Simulation summary

With DFT (r2SCAN), we obtain for a neutral O vacancy in Ba7Zr8O24 (Pm-3m) a M_tot(with vacancy) − M_tot(pristine) of -2.99 μB.
With r2SCAN+U, we obtain for LiLa2MoO6 (P2_1/c) a density of 6.27 g/cm³ and a formation energy with respect to competing phases of -1 meV/atom.
Calculations on alpha-lithium ditellurite with DFT (r2SCAN) yield a V/N of 14.2 Å³/atom. Experiment gives Li2Te2O5 (P21/c) a volume of 13.79 Å³/atom (diffraction).
Calculations on Y2MgNi2(110) (P4/mbm) with RPBE yield a RPBE molecular adsorption energy of N2 of -1.26 eV.